We ran r2SCAN+rVV10 on C₂I₄O₂Pt₂ in #15 (P = 2 GPa) (remark: doubtful) and found that its directionally averaged hole effective mass (harmonic mean) is 1.613 m0. When ordered Cs₀.₆Na₀.₄Cl₀.₆I₀.₂Br₀.₂ in #119 is calculated with PBEsol, the directionally averaged hole effective mass (harmonic mean) is 0.929 m0. We ran r2SCAN on RbKHgTe in #216 and found that its directionally averaged hole effective mass (harmonic mean) is 0.636 m0, its polycrystalline shear modulus in the Voigt-Reuss-Hill approximation is 9.38 GPa, its E_VRH is 23.53 GPa, its C11 is 25.72 GPa and its C12 is 11.09 GPa. We ran PBEsol on Cs3MoO3H3 in R3 (+1% uniaxial strain along [1-100]) (remark: doubtful) and found that its directionally averaged hole effective mass (harmonic mean) is 9.044 m0. When C11H12FIN4O3 in P1 is calculated with r2SCAN+rVV10, the directionally averaged hole effective mass (harmonic mean) is 2.389 m0. As measured, unstrained Se (trigonal, P3121) has a hole mass of 1.4 m_e (density-of-states). When trigonal Se (+4.5% shear, axes [112̄0] and [0001]) is calculated with rev-vdW-DF2 (remark: doubtful: it relaxed to a cell whose proportions differ from the given one's by over 8%), the directionally averaged hole effective mass (harmonic mean) is 0.193 m0, the median optical excitation energy is 2.271 eV, the energy relative to the unstrained structure is 5.375 meV per atom and the shear stress σs is 1.508 GPa. When ordered MgSn₀.₅Si₀.₅As₂ in #82 is calculated with BLYP+D3(BJ), the directionally averaged hole effective mass (harmonic mean) is 0.251 m0. We ran r2SCAN+D3(BJ) on CHN5O3 in Cc (-0.8% uniaxial strain along [001]) (remark: doubtful) and found that its directionally averaged hole effective mass (harmonic mean) is 4.040 m0. We ran r2SCAN on Be₄CdS₅ in #156 and found that its directionally averaged hole effective mass (harmonic mean) is 0.759 m0. We ran r2SCAN on CaC₄O₄ in #141 (-1.6% [100] uniaxial strain) (remark: doubtful) and found that its directionally averaged hole effective mass (harmonic mean) is 3.044 m0. When Ag₂HgSiSeTe₃ in #8 is calculated with LDA (remark: doubtful: the gap is so narrow that the bands may be inverted), the directionally averaged hole effective mass (harmonic mean) is 0.873 m0. When BaAl2PbO6 in R-3 is calculated with LDA, the directionally averaged hole effective mass (harmonic mean) is 1.764 m0. When GaSbO₄ in #12 is calculated with r2SCAN (remark: doubtful), the directionally averaged hole effective mass (harmonic mean) is 6.184 m0. When C₅H₁₂Cl₂N₄OZn in #2 (P = 1.5 GPa) is calculated with optB88-vdW+U, the directionally averaged hole effective mass (harmonic mean) is 4.239 m0. We ran r2SCAN on Sc₂Al₃BN₆ in #146 ((0001) in-plane biaxial strain of +2%) and found that its directionally averaged hole effective mass (harmonic mean) is 1.454 m0, its energy relative to the unstrained structure is 7.635 meV per atom and its ⟨σ∥⟩ (tension positive) is 5.846 GPa. When C₆BrCl₂N₃O₆ in #5 (P = 1.5 GPa) is calculated with rVV10 (remark: doubtful), the directionally averaged hole effective mass (harmonic mean) is 2.253 m0. When C₈H₉ClN₂O₃ in #2 is calculated with HSE06+D3 (remark: doubtful), the directionally averaged hole effective mass (harmonic mean) is 4.236 m0. In the lab, GaSe (P63mc) shows a hole mass of 2.16 m_e (film, 1 layer, in the basal plane, room-temperature ARPES). When δ-GaSe in P63mc (+1.5% shear strain between [1-100] and [11-20]) is calculated with GAM, the directionally averaged hole effective mass (harmonic mean) is 0.279 m0. We ran HSE06+D3(BJ) on C5H16N2O10P2 in P-1 (at 0.5 GPa) (remark: doubtful) and found that its directionally averaged hole effective mass (harmonic mean) is 5.955 m0. When TeO2 in C2/c (+3% shear strain between [100] and [010]) is calculated with rev-vdW-DF2, the directionally averaged hole effective mass (harmonic mean) is 1.047 m0, the energy relative to the unstrained structure is 0.894 meV per atom and the shear stress σs is 0.566 GPa. When beta-Al₂TiO₅ (+2% [001] uniaxial strain) is calculated with r2SCAN, the directionally averaged hole effective mass (harmonic mean) is 1.096 m0, the energy relative to the unstrained structure is 2.667 meV per atom and the uniaxial stress (tension positive) is 4.308 GPa. When Na₂LiCa₆N₃Se₃ in #12 is calculated with PBEsol, the directionally averaged hole effective mass (harmonic mean) is 0.400 m0. We ran SCAN on Si₂H₇NS in #9 ((001) in-plane biaxial strain of -0.75%) (remark: doubtful: the cells may differ in a second way, such as a distortion that only some of them made, so their differences needn't come from the stated change) and found that its directionally averaged hole effective mass (harmonic mean) is 1.493 m0. When SrHfSb₂O₈ in #164 is calculated with MGGAC (remark: doubtful), the directionally averaged hole effective mass (harmonic mean) is 3.930 m0. When C10H8I2N2Ni in C2/c (on the lattice of C10H8I2N2Pt) is calculated with r2SCAN+rVV10 (remark: doubtful), the directionally averaged hole effective mass (harmonic mean) is 5.567 m0. When CaTi2O4-type MgAl₂O₄ is calculated with PBEsol (remark: doubtful), the directionally averaged hole effective mass (harmonic mean) is 1.150 m0. When BaCu₂O₂ in #141 (ε = +2% along [100], all other strain components zero) is calculated with PBEsol, the directionally averaged hole effective mass (harmonic mean) is 0.878 m0, the energy relative to the unstrained structure is 1.702 meV per atom and the uniaxial stress (tension positive) is 1.959 GPa. We ran HSE06+D3(BJ) on C₂H₆Zn in #14 (remark: doubtful) and found that its directionally averaged hole effective mass (harmonic mean) is 1.932 m0. We ran optB88-vdW on ordered Sn₀.₂₅Ge₀.₂₅Si₀.₅O₂ in #143 and found that its directionally averaged hole effective mass (harmonic mean) is 2.401 m0. We ran r2SCAN on PbHg3Te4 in R3m (remark: doubtful: the gap is so narrow that the bands may be inverted) and found that its directionally averaged hole effective mass (harmonic mean) is 0.151 m0. We ran r2SCAN on CsTlCu₂Br₄ in #23 (lattice parameters set to CsTlCu₂Cl₄ values) and found that its directionally averaged hole effective mass (harmonic mean) is 2.202 m0. We ran PBEsol on InTaO₄ in #63 and found that its directionally averaged hole effective mass (harmonic mean) is 1.455 m0.